{"compound": "InCrS₃ (indium chromium sulfide)", "space_group": "R3c", "method": "r2SCAN+rVV10, averaged at 300 K", "mean hole mass [mₑ]": 2.60}
{"compound": "ordered Mg₀.₈Zn₀.₂O", "space_group": "I4/mmm", "method": "HSE06", "net magnetic moment [μB per atom]": 0.00}
{"compound": "Ta2ReRu", "space_group": "Fm-3m", "method": "r2SCAN", "volume [Å³ per atom]": 15.9}
{"compound": "TiNb₃ intermetallic", "space_group": "Cmcm", "method": "r2SCAN", "energy above competing phases [meV/atom]": 30, "cohesive energy [eV/atom]": 5.97, "states at Fermi level [per eV per atom]": 1.53}
{"compound": "TiRe₂ intermetallic", "space_group": "I4/mmm", "method": "r2SCAN", "resistivity at 300 K of a square wire 8 nm wide in r2SCAN [μΩ cm]": 21.0}
{"compound": "Li₇PbSi₂ (lithium lead silicide)", "space_group": "Cmmm", "method": "r2SCAN", "density [g/cm³]": 3.28, "energy above competing phases [meV/atom]": 42, "cohesive energy [eV/atom]": 2.60, "states at Fermi level [per eV per atom]": 0.19}
{"compound": "Li₂CuSi₂ (lithium copper silicide)", "space_group": "I4₁/amd", "method": "r2SCAN", "net magnetic moment [μB per atom]": 0.00}
{"compound": "rhombohedral Bi2Te3", "space_group": "R-3m", "observed": "volume 33.95 Å³/atom (diffraction)", "method": "rev-vdW-DF2", "volume [Å³ per atom]": 35.2}
{"compound": "ZrCoAl intermetallic", "space_group": "Cmcm", "method": "PBE", "lowest plasma frequency of any direction [eV]": 2.83, "highest plasma frequency of any direction [eV]": 3.36, "root-mean-square Fermi velocity [10⁵ m/s]": 2.70, "resistivity times mean free path [10⁻¹⁶ Ω m²]": 13.6, "resistivity times mean free path, along the best axis [10⁻¹⁶ Ω m²]": 11.3, "resistivity times mean free path, along the worst axis [10⁻¹⁶ Ω m²]": 17.6}
{"compound": "half-Heusler TiIrAs", "space_group": "F-43m", "method": "r2SCAN", "density [g/cm³]": 10.18, "energy above competing phases [meV/atom]": -85, "cohesive energy [eV/atom]": 5.86}
{"compound": "LiSr₂CuN₂ (lithium strontium copper nitride)", "space_group": "C2/m", "method": "r2SCAN+rVV10", "density [g/cm³]": 3.94, "energy above competing phases [meV/atom]": 62, "cohesive energy [eV/atom]": 3.79}
{"compound": "anti-Ruddlesden–Popper Ca₄As₂O", "method": "r2SCAN+rVV10", "formation energy [eV per atom]": -1.98}
{"compound": "BaIrSn₃ intermetallic", "space_group": "I4mm", "method": "r2SCAN", "resistivity at 300 K of a square wire 8 nm wide in r2SCAN [μΩ cm]": 38.4}
{"compound": "KBi(CO3)2", "space_group": "C2/c", "method": "r2SCAN", "electronic permittivity": 3.10, "lowest optical vibration at Γ [cm⁻¹]": 52, "highest vibration at Γ, with the longitudinal shift [cm⁻¹]": 1564}
{"compound": "Y₂CBi", "space_group": "P6₃/mmc", "method": "r2SCAN", "formation energy [eV per atom]": -0.73}
{"compound": "PdPtCd₂ intermetallic", "space_group": "P4/mmm", "method": "r2SCAN", "net magnetic moment [μB per atom]": 0.00}
{"compound": "Ti₂H₃ (titanium hydride)", "space_group": "P4₂/mcm", "observed": "TiH1.5 (alloy, Fm-3m): formation enthalpy -98.39 kJ/mol, or -0.4079 eV/atom (reaction calorimetry with H2 gas at 323 K)", "method": "r2SCAN", "formation energy [eV per atom]": -0.49}
{"compound": "chalcopyrite AgAlSe₂", "space_group": "I4̄2d", "method": "HSE06", "formation energy [eV per atom]": -0.77}
{"compound": "Cs₃SbO₃", "space_group": "P2₁3", "method": "r2SCAN, averaged at 300 K", "mean hole mass [mₑ]": 4.45}
{"compound": "SnB₂O₃F₂", "space_group": "P31m", "method": "PBE", "remark": "without LO-TO splitting", "highest zone-center phonon frequency [cm⁻¹]": 1025}
{"compound": "Ba(ClO₂)₂", "space_group": "C2", "method": "r2SCAN", "electronic permittivity by r2SCAN": 2.82}
{"compound": "Rb₆MoN₄ (rubidium molybdenum nitride)", "space_group": "P6₃mc", "method": "r2SCAN+rVV10", "formation energy [eV per atom]": -0.27}
{"compound": "Hf₆OsSb₂ (hafnium osmium antimonide)", "space_group": "P6̄2m", "method": "r2SCAN", "density [g/cm³]": 13.15, "cohesive energy [eV/atom]": 6.25, "states at Fermi level [per eV per atom]": 0.61}
{"compound": "Ra₂SrF₆ (radium strontium fluoride)", "space_group": "I4/mmm", "method": "PBEsol, harmonic", "lowest optical phonon at Γ (negative if imaginary) by PBEsol [cm⁻¹]": 56, "highest phonon at Γ without the LO shift by PBEsol [cm⁻¹]": 331, "lowest phonon among the waves that double the cell (negative if imaginary) by PBEsol [cm⁻¹]": 31, "most imaginary phonon (negative, or 0 if there is none) by PBEsol [cm⁻¹]": 0, "top of the phonon spectrum by PBEsol [cm⁻¹]": 335, "mean phonon frequency by PBEsol [cm⁻¹]": 175}
{"compound": "Li₂GeWO₆", "space_group": "P312", "method": "r2SCAN", "net magnetic moment [μB per atom]": 0.00}
{"compound": "BiTaF₆ (bismuth tantalum fluoride)", "space_group": "C2/m", "method": "r2SCAN+rVV10", "formation energy [eV per atom]": -2.96}
{"compound": "defect chalcopyrite HgGa2Se4", "space_group": "I-4", "method": "r2SCAN", "electronic permittivity": 7.53, "lowest optical vibration at Γ [cm⁻¹]": 48, "highest vibration at Γ, with the longitudinal shift [cm⁻¹]": 268}
{"compound": "Li₂Sr₃Ge₃ (lithium strontium germanide)", "space_group": "Cmcm", "method": "r2SCAN+rVV10", "spin polarisation of the current, negative for the minority spin [%]": 0.0, "root-mean-square Fermi velocity [10⁵ m/s]": 3.43, "lowest plasma frequency of any direction [eV]": 1.17, "resistivity times mean free path [10⁻¹⁶ Ω m²]": 36.9, "resistivity times mean free path, along the best axis [10⁻¹⁶ Ω m²]": 21.8, "resistivity times mean free path, along the worst axis [10⁻¹⁶ Ω m²]": 101.9}
{"compound": "CsLiZrSe3", "space_group": "Cmcm", "method": "r2SCAN, of the electrons alone, at long wavelengths", "refractive index": 2.563, "birefringence": 0.684}
{"compound": "Li₃P (lithium phosphide)", "space_group": "P6/mmm", "method": "r2SCAN", "computed band gap [eV]": 1.29}
{"compound": "CuAsP", "space_group": "P21/c", "method": "r2SCAN", "volume [Å³ per atom]": 17.8}
{"compound": "YNbCo₂Ge₂Si₂", "space_group": "Immm", "method": "PBEsol", "formation energy [eV per atom]": -0.74}